DFT results

We ran PET-OMat-S (machine-learned potential) on Zn2CdHgTe4 in Cm and found that its G_Hill is 17.15 GPa, its VRH Young's modulus is 44.68 GPa, its Poisson's ratio (Hill) is 0.302, its polycrystalline P-wave velocity is 3.171 km/s, its transverse elastic wave velocity in the polycrystal is 1.688 km/s and its Debye temperature ΘD from the average sound velocity is 175.2 K.
We ran LDA on AgLiF₂ in Pmn2₁ and found that its computed smallest direct gap is 1.568 eV.
We ran PET-OMat-S (machine-learned potential) on alpha-quartz silicon dioxide in P3₂21 (under 6 GPa pressure) and found that its average volume per atom is 11.7 Å3/atom. When SiO2 (P3221) at ambient pressure is measured, the volume is 12.56 Å³/atom (298 K, diffraction).
We ran r²SCAN on Li₂ClBr in P3m1 ((0001) plane strained biaxially by +2%, remaining dimensions unchanged) and found that its softest optical mode frequency at q = 0 (negative if unstable) is 63.56 1/cm and its mean clamped-ion dielectric constant is 2.492.